Computed values

crystal	space group	system	method	remark	result	observed
SnIn4Ag2	No. 107	+0.8% equibiaxial strain in (100)	PBEsol	-	lattice constant c 31.22 Å; density 8.218 g/cm³; mean distance to the nearest neighbour 3.017 Å; shortest distance from Ag to its first shell of neighbours 2.842 Å; longest distance from Ag to its first shell of neighbours 3.609 Å; strain normal to the (100) plane -1.019 %	-
Mo3NbN4	No. 187	+1% equibiaxial strain in (10-10)	r²SCAN	-	lattice constant c 11.55 Å; density 8.744 g/cm³; mean distance to the nearest neighbour 2.173 Å; shortest distance from N to its first shell of neighbours 2.139 Å; longest distance from N to its first shell of neighbours 2.259 Å; strain normal to the (10-10) plane -0.659 %	-
LaKTe2	No. 166	uniaxial [1-100] strain of -3%	PBEsol	-	lattice constant c 24.42 Å; density 4.847 g/cm³; mean distance to the nearest neighbour 3.259 Å; shortest distance from K to its first shell of neighbours 3.488 Å; longest distance from K to its first shell of neighbours 3.502 Å; mean transverse strain 0.947 %	unstrained LaKTe2 (R-3m): a = 4.66, c = 24.41 Å
LiKHI	No. 99	+3% equibiaxial strain in (100)	PBE	-	lattice constant c 7.181 Å; density 2.417 g/cm³; mean distance to the nearest neighbour 2.432 Å; shortest distance from K to its first shell of neighbours 2.963 Å; longest distance from K to its first shell of neighbours 2.963 Å; strain normal to the (100) plane -0.376 %	-
Ti2TaC2Si	No. 187	uniaxial [11-20] strain of +1.6%	r²SCAN	-	lattice constant c 17.57 Å; density 7.360 g/cm³; mean distance to the nearest neighbour 2.226 Å; shortest distance from Si to its first shell of neighbours 2.652 Å; longest distance from Si to its first shell of neighbours 2.699 Å; mean transverse strain -0.442 %	-
TiCoCuAl	P4mm	+1% uniaxial strain along [100]	PBEsol	-	lattice constant c 6.399 Å; density 6.453 g/cm³; mean distance to the nearest neighbour 2.497 Å; shortest distance from Cu to its first shell of neighbours 2.530 Å; longest distance from Cu to its first shell of neighbours 3.030 Å; mean transverse strain -0.339 %	-
rutile titanium dioxide	-	-2.4% equibiaxial strain in (100)	PBEsol	-	lattice constant c 2.872 Å; density 4.354 g/cm³; mean distance to the nearest neighbour 1.925 Å; shortest distance from O to its first shell of neighbours 1.925 Å; longest distance from O to its first shell of neighbours 1.981 Å; strain normal to the (100) plane 2.975 %	unstrained TiO2 (rutile, P42/mnm): a = 4.594, c = 2.962 Å, density = 4.26 g/cm³ (white pigment)
Ge7Si3	No. 160	uniaxial [11-20] strain of -2%	PBEsol	-	lattice constant c 48.54 Å; density 4.556 g/cm³; mean distance to the nearest neighbour 2.399 Å; shortest distance from Ge to its first shell of neighbours 2.393 Å; longest distance from Ge to its first shell of neighbours 2.454 Å; mean transverse strain 0.394 %	-
cadmium germanium phosphide chalcopyrite	-	uniaxial [100] strain of +0.75%	r²SCAN	-	lattice constant c 10.80 Å; density 4.553 g/cm³; mean distance to the nearest neighbour 2.395 Å; shortest distance from Cd to its first shell of neighbours 2.569 Å; longest distance from Cd to its first shell of neighbours 2.570 Å; mean transverse strain -0.254 %	unstrained CdGeP2 (chalcopyrite, I-42d): a = 5.74, c = 10.776 Å (298 K), density = 4.48 g/cm³
calcium titanate	No. 99	-	PBE	doubtful	lattice constant c 4.481 Å	-
GaInO3	No. 161	+2% equibiaxial strain in (10-10)	PBEsol	-	lattice constant c 14.09 Å; density 6.818 g/cm³; mean distance to the nearest neighbour 1.985 Å; shortest distance from In to its first shell of neighbours 2.122 Å; longest distance from In to its first shell of neighbours 2.271 Å; strain normal to the (10-10) plane -1.567 %	-
Al3CuPd3Pt	No. 99	-3.6% equibiaxial strain in (100)	r²SCAN	-	lattice constant c 11.77 Å; density 9.841 g/cm³; mean distance to the nearest neighbour 2.602 Å; shortest distance from Pt to its first shell of neighbours 2.570 Å; longest distance from Pt to its first shell of neighbours 3.239 Å; strain normal to the (100) plane 7.039 %	-
KTiS2	R-3m	+3% biaxial strain in the (11-20) plane	PBE	-	lattice constant c 22.54 Å; density 2.836 g/cm³; mean distance to the nearest neighbour 2.685 Å; shortest distance from S to its first shell of neighbours 2.523 Å; longest distance from S to its first shell of neighbours 2.576 Å; strain normal to the (11-20) plane -1.408 %	-
V2RuFe	P4/mmm	-0.8% biaxial strain in the (100) plane	PBEsol	-	lattice constant c 5.729 Å; density 8.769 g/cm³; mean distance to the nearest neighbour 2.493 Å; shortest distance from Fe to its first shell of neighbours 2.469 Å; longest distance from Fe to its first shell of neighbours 2.469 Å; strain normal to the (100) plane 0.912 %	-
TaAlCa2O6	No. 87	uniaxial [100] strain of -2%	LDA	-	lattice constant c 7.707 Å; density 5.979 g/cm³; mean distance to the nearest neighbour 1.983 Å; shortest distance from Al to its first shell of neighbours 1.862 Å; longest distance from Al to its first shell of neighbours 1.886 Å; mean transverse strain 0.506 %	-
MoReO6	No. 90	-1% equibiaxial strain in (100)	PBEsol	-	lattice constant c 7.527 Å; density 5.921 g/cm³; mean distance to the nearest neighbour 1.868 Å; shortest distance from Re to its first shell of neighbours 1.834 Å; longest distance from Re to its first shell of neighbours 1.885 Å; strain normal to the (100) plane 0.455 %	-